{"compound": "ScHfSb", "space_group": "#139", "method": "r²SCAN", "atomic volume [Å³/atom]": 22.7}
{"compound": "Sn2Te5", "space_group": "#166", "method": "r²SCAN", "atomic volume [Å³/atom]": 33.8}
{"compound": "NaNO2", "space_group": "#44", "system": "no spin", "method": "r²SCAN+U", "atomic volume [Å³/atom]": 12.9, "experimental value": "NaNO2 (Imm2): volume 13.83 Å³/atom (diffraction)"}
{"compound": "AgPN2", "space_group": "#122", "method": "r²SCAN", "atomic volume [Å³/atom]": 11.0}
{"compound": "SrRhBi", "space_group": "Pnma", "method": "r²SCAN+rVV10", "atomic volume [Å³/atom]": 24.9}
{"compound": "Ca3Nd2Ge4", "space_group": "#14", "method": "r²SCAN", "atomic volume [Å³/atom]": 25.8}
{"compound": "SrCu2O3", "space_group": "#65", "method": "r²SCAN+U", "atomic volume [Å³/atom]": 13.2}
{"compound": "Ag2SnTe2S", "space_group": "#36", "method": "r²SCAN", "atomic volume [Å³/atom]": 30.2}
{"compound": "HfTe4", "space_group": "#11", "method": "HSE", "atomic volume [Å³/atom]": 37.1}
{"compound": "Mg2CdZnSe4", "space_group": "I-42m", "method": "r²SCAN", "atomic volume [Å³/atom]": 25.9}
{"compound": "YCuS2", "space_group": "#194", "method": "r²SCAN", "atomic volume [Å³/atom]": 25.5, "experimental value": "YCuS2 (Pnma): volume 21.06 Å³/atom (diffraction)"}
{"compound": "CuGa2AsSe2", "space_group": "I-4m2", "method": "r²SCAN+rVV10", "atomic volume [Å³/atom]": 21.9}